Within HSEsol, LaGa [Pm-3m] is found to have a calculated bandgap energy of 0.00 eV.
Ti₈P₂Sb₅As [Fmm2] was studied in HSE06 hybrid DFT, where its calculated bandgap energy equals 0.00 eV.
Within r²SCAN+SOC, PdNiPtSi₂ [Pmc2₁] ((100) plane strained biaxially by -1.2%) is found to have a calculated bandgap energy of 0.00 eV.
Ga₂Al₂NP₃ [Cm] ((100) plane strained biaxially by +1%) was studied in TPSS, where its calculated bandgap energy equals 0.49 eV.
Within GGA-PBEsol, BaSbO₃ [C2/m] is found to have a calculated bandgap energy of 0.54 eV. When BaSbO3 (breathing-distorted cubic perovskite, Fm-3m) is measured, the smallest direct gap is 2.54 eV (powder, 300 K, diffuse reflectance spectroscopy).
C₆H₄FN₃ [Fdd2] was studied in DD-r²SCANH+SOC, where its calculated bandgap energy equals 5.80 eV.
Within N12-SX, Cs₂PbTe₂ [Ibam] is found to have a calculated bandgap energy of 2.10 eV.
Within LAK, γ''-NbNi3 [I4/mmm] is found to have a calculated bandgap energy of 0.00 eV.
Nb₂MoWS₁₀ [P-4m2] was studied in mBEEF, where its calculated bandgap energy equals 0.00 eV.
Ba₂C₂I [C2/c] was studied in SG4, where its calculated bandgap energy equals 0.00 eV.
Within HSE06+D3, carbon disulfide [Pa-3] ((001) plane strained biaxially by -0.8%) is found to have a calculated bandgap energy of 4.39 eV.
Pb2CSn [Ama2] (+1.5% biaxial strain in the (001) plane, other dimensions held) was studied in WC, where its calculated bandgap energy equals 0.00 eV.
Within HSE06 hybrid DFT, Nb₅CuAl₄ [P4/mmm] ((110) plane strained biaxially by +1.6%) is found to have a calculated bandgap energy of 0.00 eV.
Within HSE06 hybrid DFT, YIn2AlN4 [I4/mmm] is found to have a calculated bandgap energy of 1.22 eV.
Cs₂AuBi [Cmcm] ((001) plane strained biaxially by +3%) was studied in GLLB-SC, where its calculated bandgap energy equals 2.14 eV.
Within HSE06 hybrid DFT, R-phase bismuth ferrite (remark: doubtful: the k-points may have missed a band edge, or a crossing of bands) is found to have a calculated bandgap energy of 3.52 eV.
C₈H₈O₂Te₂ [P-1] was studied in HISS+SOC, where its calculated bandgap energy equals 0.73 eV.
GeHfS₂Te₂ [P-3m1] was studied in HSE06 hybrid DFT, where its calculated bandgap energy equals 0.00 eV.
Within rSCAN, wurtzite BP [P63mc] (+2.25% shear strain between [1-100] and [11-20]) is found to have a calculated bandgap energy of 1.04 eV. In the lab, unstrained BP (F-43m) shows a band gap of 2.1 eV.
Within PBEsol+D3(BJ), Bi₃SbS₂Te₄ [R3m] is found to have a calculated bandgap energy of 0.61 eV.
Pb2MgReO6 [Fm-3m] was studied in GGA-PBEsol, where its calculated bandgap energy equals 0.00 eV.
Sr2In [P-62m] was studied in HSE06 hybrid DFT, where its calculated bandgap energy equals 0.00 eV.
Within HSE06+D3, C₅H₆N₄O [P2₁] is found to have a calculated bandgap energy of 3.38 eV.
Within r²SCAN+rVV10, HgMn₃Se₃Te [P3m1] (opposite spins on successive (11-20) layers) is found to have a calculated bandgap energy of 0.96 eV.